Calculated properties

crystal  space group  case  theory  remark  result  observed
monoclinic CuPbS3  P21/m, No. 11  -  MS0  doubtful: the cell's symmetry or starting geometry may have kept it from a lower structure  density of states within about 0.2 eV of the Fermi level 0.423 states/eV per atom  -
orthorhombic Ca3GeO  Imma, No. 74  +2% axial strain along [100] at fixed cross-section  HSE03  -  theoretical band gap 0.44 eV  unstrained Ca3GeO (Imma): band gap = 0.8 eV (powder, diffuse reflectance)
TiCoSi  P-62m  -1.5% biaxial strain in the (10-10) plane  TM  -  density of states within about 0.2 eV of the Fermi level 0.717 states/eV per atom  -
cubic Ti4B3C  Pm-3m, No. 221  -  r2SCAN meta-GGA  -  volume 11.2 Å³ per atom  -
tetragonal ZrMnRh2  P4/mmm, No. 123  -  PET-OMat-S (machine-learned potential)  -  formation energy -0.60 eV per atom  -
orthorhombic TiPt3Al5  Imm2, No. 44  -  DFT (PBEsol)  -  formation energy -0.82 eV per atom  -
hexagonal NbCo2  P63/mmc, No. 194  biaxial ε∥ = -1.6%, (0001) plane  r2SCAN meta-GGA  doubtful  net magnetic moment 0.82 μB per atom  -
cubic MoCr4Al  F-43m, No. 216  -  HSEsol  -  Poisson's ratio (Hill average) 0.314; longitudinal speed of sound in a polycrystal 7.502 km/s; transverse speed of sound in a polycrystal 3.906 km/s; elastic Debye temperature 565.8 K  -
hcp nickel  -  uniaxially strained by +3% along [0001]  r2SCAN meta-GGA  -  density of states within about 0.2 eV of the Fermi level 1.685 states/eV per atom; mean Fermi velocity 2.560 10⁵ m/s; spin polarisation near the Fermi level -83.64 %; largest spin moment on one atom 0.766 μB  unstrained Ni (Fm-3m): ordered moment = 0.6 μB (for Ni, reduced to saturation at 0 K)
tetragonal TiAu4  I4/m, No. 87  -  DFT-LDA  doubtful: it includes the strain energy of another functional's geometry  formation energy -0.32 eV per atom  -
GaAlP2  P3m1  -  TM  -  hole mass (harmonic mean over directions) 0.351 m_e  -
BiInS3  R3m  -  HSE06+D3  -  theoretical smallest direct gap 1.898 eV; hole mass (harmonic mean over directions) 0.840 m_e  BiInS3 (Pnma): band gap = 1.3 eV (film, 500 nm, optical absorption)
cubic MnTcF6  Fm-3m, No. 225  ferromagnetic (001) sheets with alternating magnetization  TASK  -  largest spin moment on one atom 4.670 μB  -
tetragonal PtPd5As  P4/mmm, No. 123  -  MACE-MPA-0 (machine-learned potential)  -  elastic constant C44 61.47 GPa; Poisson's ratio (Hill average) 0.350; longitudinal speed of sound in a polycrystal 4.413 km/s; transverse speed of sound in a polycrystal 2.122 km/s; elastic Debye temperature 281.6 K  -
rhombohedral Co2CrGaO6  R3, No. 146  biaxial ε∥ = -0.8%, (0001) plane  HSE06 hybrid DFT  -  largest spin moment on one atom 2.815 μB; median energy of the optical transitions 4.636 eV  -
tetragonal TiVO4  I-4m2, No. 119  -  LAK  doubtful: it includes the strain energy of another functional's geometry  formation energy -3.01 eV per atom  -
monoclinic Na2YBiO4  P2/m, No. 10  -  MACE-MPA-0 (machine-learned potential)  -  bulk modulus 73 GPa  -
tetragonal MgSn4Se5  I4/m, No. 87  -  r2SCAN meta-GGA  -  elastic constant C13 11.13 GPa; elastic constant C33 115.1 GPa; elastic constant C44 6.92 GPa; Poisson's ratio (Hill average) 0.305  -
rhombohedral Nb3Ru4In  R-3m, No. 166  biaxial ε∥ = -1.5%, (0001) plane  MACE-MPA-0 (machine-learned potential)  -  volume 16.0 Å³ per atom  -
monoclinic SrLaSn4  P2/m, No. 10  -  DFT-LDA  doubtful: it includes the strain energy of another functional's geometry  formation energy -0.54 eV per atom  -
orthorhombic SrZrSe3 (strontium zirconium selenide)  Pnma, No. 62  uniaxially strained by -1% along [001]  HSE06 hybrid DFT  -  theoretical band gap 0.93 eV  -
tetragonal V2CrIr2CuGa2  P-4m2, No. 115  -  DFT-LDA  -  density of states within about 0.2 eV of the Fermi level 0.564 states/eV per atom  -
cubic La3RuSn  Pm-3m, No. 221  at 2 gigapascals  HSE12s  -  theoretical band gap 0.00 eV  -
orthorhombic LiCuN  Pmn21, No. 31  -  HSE06 hybrid DFT  -  theoretical band gap 0.00 eV  -